DFT results

tetragonal Sr₂MgWO₆ (I4/m), -3.6% biaxial strain in (001), no Poisson relaxation by PBE0@PBE → calculated smallest direct gap 5.658 eV; vs lab value: unstrained Sr2MgWO6 (I4/m): optical gap = 3.6 eV (onset of absorption, approximate)
Mg2Cd2SeTe3 (Fmm2), +2.4% biaxial strain in the (001) plane, other dimensions held by HSE06@PBE → calculated smallest direct gap 1.994 eV
trigonal MgZn₃O₄ (P3m1) by GW (G0W0 from PBEsol) → calculated smallest direct gap 2.543 eV; vs lab value: MgZn3O4 (alloy, P63mc): band gap = 3.83 eV (film, optical absorption)
hexagonal PbZnSSe (P6₃mc), fixed PbCdSSe cell by HSE06@PBE → calculated smallest direct gap 1.569 eV
w-BN (P63mc), +2.4% biaxial strain in the (0001) plane, other dimensions held by GW (G0W0 from PBE) → calculated smallest direct gap 9.750 eV; vs lab value: BN (hexagonal layered, P63/mmc): smallest direct gap = 6.36 eV (film, 300 K, photocurrent excitation spectroscopy)
monoclinic Cd₅Pb₃Te₈ (Cm) by HSE03 → calculated smallest direct gap 1.632 eV
orthorhombic Ge₂N₂O (Cmc2₁) by HSE06@PBE → calculated smallest direct gap 4.112 eV
orthorhombic YAl₂N₃ (Immm), fixed YSc₂N₃ cell by HSE06 hybrid DFT → calculated smallest direct gap 2.214 eV
orthorhombic W₃MoS₄Se₄ (Pmm2), under an applied pressure of 0.5 GPa by HSE06@PBE → calculated smallest direct gap 1.326 eV
BiOI, 2D sheet, uniaxial ε = +2% along the shortest lattice translation by GGA-PBE → calculated smallest direct gap 1.929 eV
CuAu-ordered Ga₂AsP, fixed Al₂AsP cell by rSCAN → calculated smallest direct gap 1.528 eV; vs lab value: GaP0.5As0.5 (alloy, F-43m): smallest direct gap = 2.04 eV (polycrystal, 1e+17 carriers per cm³, 300 K, electroreflectance)
Sb2Se2Te (R-3m), +1% biaxial strain in the (0001) plane by PBE+D3(BJ) (remark: doubtful: the gap is so narrow that the bands may be crossed or inverted) → calculated smallest direct gap 0.114 eV
monoclinic WMoO₆ (P2₁) by HSE06@PBE → calculated smallest direct gap 3.071 eV
moissanite-6H (SiC), P63mc starting geometry (form 1) by HSE06 hybrid DFT → calculated smallest direct gap 4.175 eV; vs lab value: SiC (3C, F-43m): smallest direct gap = 6.0 eV (298 K)
trigonal Al₂InGaO₆ (P3̄m1), +0.75% [0001] uniaxial strain by PBE0@PBE → calculated smallest direct gap 5.403 eV
hexagonal GaAlN₂ (P6̄m2) by PBE0 → calculated smallest direct gap 3.936 eV